According to r²SCAN, the (001) surface of YScO3 (Pnma) (10.8 Å film) has a calculated Eg (direct) of 4.107 eV.
At the HISS+SOC level, the Mg2HgZnS4(100) surface (I-42m) (slab thickness = 5.7 Å) shows a calculated Eg (direct) of 3.428 eV.
At the optB86b-vdW level, a sheet of V2O5 (C2/m) (2 layers) shows a calculated Eg (direct) of 2.117 eV. As measured, bulk V2O5 (Pmmn) has a smallest direct gap of 2.3 eV (powder, diffuse reflectance).
At the HSE level, a thin (110)-oriented layer of Fr2Se (ca. 15 Å thick, outermost francium exchanged for potassium) shows a calculated Eg (direct) of 2.101 eV.
According to r²SCAN, the (110) surface of Pb4SnS5 (I4/m) (19.7 Å film) has a calculated Eg (direct) of 0.661 eV.
At the HSEsol level, the Cs2PtF6(11-20) surface (P-3m1) (slab thickness = 9.3 Å) shows a calculated Eg (direct) of 4.367 eV.
At the HSE level, the (001) surface of MgPb2S3 (Immm) (12.2 Å film) shows a calculated Eg (direct) of 1.942 eV.
According to N12-SX, the MgAl2GeN4(100) surface (I-42m) (slab thickness = 11.3 Å) has a calculated Eg (direct) of 1.007 eV.
At the HSE level, the In4PSb3(11-20) surface (R3m) (slab thickness = 11.2 Å) shows a calculated Eg (direct) of 1.108 eV.
According to LDA, InAlBP3 (P3m1) has a calculated Eg (direct) of 0.184 eV.
At the HSE06+D3 level, a sheet of ZrSe2I2 (C2/m) (2 layers) shows a calculated Eg (direct) of 2.112 eV.
At the r²SCAN level, the SrBe2N2(100) surface (I4/mcm) (slab thickness = 11.2 Å) shows a calculated Eg (direct) of 2.168 eV.
At the GGA-PBEsol level, the (010) surface of Sn5GeSe6 (C2/m) (12.5 Å film) shows a calculated Eg (direct) of 0.542 eV.
At the SCAN+rVV10 level, a 2D sheet of Sb2Te3 (P-3m1) (3-layer slab) shows a calculated Eg (direct) of 0.438 eV.
At the mTASK level, a 2D sheet of TeP2O6F2 (P-3) (1 monolayer) shows a calculated Eg (direct) of 5.397 eV.
According to HSE, RaSr2F6 (I4/mmm) has a calculated Eg (direct) of 8.245 eV.
At the sX-LDA level, Ba2InO3F (P4/nmm) shows a calculated Eg (direct) of 4.089 eV.
According to HSE, the Li3CuCl4(11-20) surface (R3m) (slab thickness = 7.6 Å) has a calculated Eg (direct) of 4.210 eV.
According to LDA, the Li4SeO5(001) surface (C2/c) (slab thickness = 3.9 Å) has a calculated Eg (direct) of 3.024 eV.
According to r2SCAN+D3(BJ)-ATM, the Hg2ZnSTe2(100) surface (I-4m2) (slab thickness = 10.9 Å) has a calculated Eg (direct) of 0.834 eV.
According to HSE, the (11-20) surface of LiLuTe2 (R-3m) (14.7 Å film) has a calculated Eg (direct) of 1.813 eV.
According to r²SCAN, the Sr2CdSb2(010) surface (Cmc21) (slab thickness = 8.8 Å) has a calculated Eg (direct) of 0.917 eV.
According to HSE, RbLiGeF6 (P312) has a calculated Eg (direct) of 8.717 eV.
At the r²SCAN level, SrGeF6 (Fm-3m) shows a calculated Eg (direct) of 7.292 eV.
At the r2SCAN+D3(BJ)-ATM level, a 2D sheet of Re2STe3 (P-1) (1 monolayer) shows a calculated Eg (direct) of 1.300 eV.
According to MS1, the Hg2ZnSeTe2(010) surface (Cm) (slab thickness = 8.8 Å) has a calculated Eg (direct) of 1.018 eV.
According to HISS, the (11-20) surface of InGa4P5 (R3m) (7.8 Å film) has a calculated Eg (direct) of 2.645 eV.
At the HSE level, the CdHg2ZnS4(11-20) surface (P3m1) (slab thickness = 10.1 Å) shows a calculated Eg (direct) of 1.991 eV.
According to HSE, the (100) surface of SrScSn (P4/nmm) (9.5 Å film) has a calculated Eg (direct) of 0.233 eV.
According to BLYP+D3(BJ), the Rb2MgCdF6(110) surface (Fm-3m) (slab thickness = 9.0 Å) has a calculated Eg (direct) of 2.804 eV.
According to HSE, LiF2H (R-3m) has a calculated Eg (direct) of 10.61 eV.
According to LDA, LiGaSi2O6 clinopyroxene (C2/c) has a calculated Eg (direct) of 4.639 eV.